wurtzite GaN in P63mc, +2.4% uniaxial strain along [1-100]
functional: r²SCAN
mean transverse strain ε_trans: -0.570 %

NbMoSi2 in P3m1, on the lattice of NbMoAs2
functional: HSE06
density of states within about 0.2 eV of the Fermi energy: 0.357 states/eV per atom

PrRuSi in P4/nmm
functional: PET-OMat-S (machine-learned potential)
V/N: 21 Å^3/atom
lab value: volume = 20.15 Å³/atom (diffraction)

La3YO8 in Cm
functional: AM05
calculated energy band gap: 2.4 eV

MgZn4Te5 in I-4
functional: PET-OMAD-S (machine-learned potential)
frequency of the lowest Γ-point optical mode (negative values denote imaginary frequencies): 57.58 cm^-1

AlBN2 in Pmc21, (001)-plane biaxial strain: +0.5%
functional: PBEsol on HSE06 bands with spin–orbit coupling
electron mobility (directional average, 300 K): 93.25 cm2/V·s
average electron mobility μe parallel to the strain plane at 300 K: 123.9 cm2/V·s
out-of-plane electron mobility at 300 K under in-plane strain: 31.90 cm2/V·s
directionally averaged hole mobility at 300 K: 51.34 cm2/V·s
⟨μh⟩ in the strained plane (300 K): 65.84 cm2/V·s
p-type carrier mobility at 300 K, perpendicular to the plane of applied strain: 22.35 cm2/V·s

NiC2N2SeS in Cm, ε_[010] = -1.5%, uniaxial
functional: LDA
magnetic moment per atom: 0.3 μB per atom

AlB3N4 in Cm, ε_[100] = -0.8%, uniaxial
functional: RS-DDH
calculated Eg (direct): 4.809 eV

Ca3MgO4 in Cmmm, ε_[001] = +1.6%, uniaxial
functional: r²SCAN
cell parameter a: 6.584 angstrom
b: 9.287 angstrom
unit-cell edge length c: 3.354 angstrom
crystallographic density Dx: 3.376 g/cm³
mean nearest-neighbour distance: 2.294 angstrom
min. Ca–1NN distance: 2.323 angstrom

tetragonal zircon bismuth vanadium tetraoxide in I41/amd, ε_[001] = +1.5%, uniaxial
functional: r2SCAN50
calculated Eg (direct): 6.624 eV

WC-type tantalum(III) nitride
functional: OFR2
density of states within about 0.4 eV of the Fermi energy: 0.050 states/eV per atom

Zr3Cu4Si2 in P-62m
functional: PBEsol
E_f: -0.6 eV/atom